Computed values

compound	space group	case	functional	remark	result	experimental value
tetragonal MgPb4S3Se2	I4/mmm	-	rev-vdW-DF2	-	hole mass (harmonic mean over directions) 0.169 m_e	-
monoclinic Sr2HfSe4	P21/m	-	r²SCAN	-	formation energy -1.92 eV/atom	-
Ge2TeSe	P4/mmm	-1% uniaxial strain along [110]	rev-vdW-DF2	-	energy relative to the unstrained cell 1.394 meV/atom; uniaxial stress, positive in tension -1.746 GPa	-
Pb2Mn2STe3	C2/m	on the lattice of Pb2Cd2STe3	LDA	-	magnetic moment 1.25 μB/atom	-
rhombohedral Ge3Bi2Se3Te3	R3m	-	SCAN	-	density of states within about 0.4 eV of the Fermi level 0.211 states/eV per atom	-
rhombohedral Fr4MgP2	R-3m	-	PET-MAD-S 1.6 (machine-learned potential)	-	formation energy -0.38 eV/atom	-
cubic TiFeRhGe	F-43m	-	PBEsol	without LO-TO splitting	highest zone-center phonon 238 cm-1	-
tetragonal Ba2Au3In4Ga	P-4m2	-	optB86b-vdW	-	density of states within about 0.2 eV of the Fermi level 0.561 states/eV per atom	-
tetragonal PbCd4Se5	I-4	-	PBEsol	-	elastic constant C33 57.67 GPa; elastic constant C44 9.51 GPa; Poisson's ratio (Hill average) 0.418; longitudinal speed of sound in a polycrystal 3.176 km/s; transverse speed of sound in a polycrystal 1.194 km/s; elastic Debye temperature 129.6 K	-
Na4CuCl5	R3m	-	MACE-MPA-0 (machine-learned potential)	without LO-TO splitting	highest zone-center phonon 252 cm-1	-
VPt3Se6Te2	P3m1	-1% uniaxial strain along [11-20]	r2SCAN+D3(BJ)	-	lattice constant a 3.790 Å; lattice constant c 21.15 Å; density 8.689 g/cm³; mean distance to the nearest neighbour 2.560 Å; shortest distance from Te to its first shell of neighbours 2.644 Å; longest distance from Te to its first shell of neighbours 2.650 Å	-
CB4Cl6O	R3m	+1.5% shear strain between [0001] and [11-20]	r²SCAN	doubtful: the result may have an error that comes from the set-up or the analysis	electron effective mass 2.80 m_e	-
α-B2O3	P3121	under uniaxial strain of +3% in the [0001] direction	WC	-	calculated band gap 6.32 eV	unstrained B2O3 (α, hexagonal, P3121): band gap 9.0 eV
orthorhombic BaPdRhGe2	F222	ordered I-4m2 structure	PBEsol	-	volume 21.0 Å³/atom	-
Cr3Si-type Nb3Pt	-	biaxially strained by -1% in the (110) plane	r2SCAN+SOC	-	volume 17.1 Å³/atom	unstrained Nb3Pt (Pm-3n): volume 17.13 Å³/atom (diffraction)
tetragonal Fe2PtNi9	P4/mmm	-	r²SCAN	-	density of states within about 0.4 eV of the Fermi level 0.796 states/eV per atom; spin polarisation near the Fermi level -60.64 %; largest spin moment on one atom 3.097 μB	-
cubic TiCu3	Pm-3m	-	EAM (force field)	-	shear modulus (Hill average) 19.65 GPa; Young's modulus (Hill average) 54.14 GPa; elastic constant C11 78.04 GPa; elastic constant C12 71.59 GPa; elastic constant C44 51.06 GPa; Poisson's ratio (Hill average) 0.378	-
tetragonal Y5NiSe4	I4/m	biaxially strained by +0.8% in the (001) plane	LDA	-	density of states within about 0.2 eV of the Fermi level 0.719 states/eV per atom	-
body-centered tetragonal NbO2	I41/a	under biaxial strain of +1% in the (001) plane, other dimensions fixed	rev-vdW-DF2	-	energy relative to the unstrained cell 3.626 meV/atom; mean in-plane stress, positive in tension 4.721 GPa	-
cubic UPt4Au	F-43m	-	PBEsol	-	magnetic moment 0.22 μB/atom	-
tetragonal Nb5Te4	I4/m	uniaxial strain ∥ [001]: +3%, transverse dimensions constant	PBEsol	doubtful	energy relative to the unstrained cell 7.909 meV/atom	-
cubic ScIrCoGe	F-43m	P = 20 GPa	PBEsol	-	density of states within about 0.2 eV of the Fermi level 0.366 states/eV per atom; mean Fermi velocity 3.879 10⁵ m/s; spin polarisation near the Fermi level 61.19 %; largest spin moment on one atom 0.886 μB	-
trigonal Hf6GaAs2	P3	-	MACE-MPA-0 (machine-learned potential)	-	formation energy -0.65 eV/atom	-
tetragonal CoAg2	I4/mmm	-	r²SCAN	-	calculated band gap 0.00 eV	-